DFT results

B2 MgAg in Pm-3m (+0.8% biaxial strain in the (110) plane) was studied in optB88-vdW, where its volume per atom equals 18.5 Å³ per atom. In the lab, unstrained MgAg (Pm-3m) shows a volume of 18.00 Å³/atom (diffraction).
Within PBEsol, cubic CdS in F-43m is found to have a volume per atom of 24.8 Å³ per atom. As measured, CdS (F-43m) has a volume of 24.81 Å³/atom (diffraction).
ordered Si0.5Ge0.5 in P-6m2 (+2.4% biaxial strain in the (0001) plane) was studied in GFN1-xTB (tight binding), where its volume per atom equals 24.0 Å³ per atom.
Within PBEsol, B1 CTa (at 4 GPa) is found to have a volume per atom of 10.8 Å³ per atom. Experimentally, CTa (Fm-3m) at ambient pressure has a volume of 11.04 Å³/atom (diffraction).
ordered Sc0.5Al0.5N in P-4m2 (-1% biaxial strain in the (001) plane) was studied in LDA, where its volume per atom equals 11.9 Å³ per atom.
Within LDA, fluorite-type Cl2Sr is found to have a volume per atom of 26.2 Å³ per atom. As measured, it has a volume of 28.23 Å³/atom (diffraction).
Within MACE-MPA-0 (machine-learned potential), ScAl2N3 (scandium aluminum nitride) in P3m1 (+1% uniaxial strain along [0001]) is found to have a volume per atom of 12.1 Å³ per atom.
rutile-type O2Ru (+3% biaxial strain in the (001) plane) was studied in r²SCAN, where its volume per atom equals 10.8 Å³ per atom. Experiment gives unstrained O2Ru (P42/mnm) a volume of 10.46 Å³/atom (diffraction).
Within PBE, Ga3InN (gallium indium nitride) in Pm-3m is found to have a volume per atom of 17.8 Å³ per atom.
NbVC (niobium vanadium carbide) in P3m1 was studied in r²SCAN, where its volume per atom equals 12.5 Å³ per atom.
Within PET-OMAD-S (machine-learned potential), CsCl-type RhZn is found to have a volume per atom of 13.1 Å³ per atom.
Within PET-OMAD-S (machine-learned potential), B1 BrCs is found to have a volume per atom of 46.4 Å³ per atom.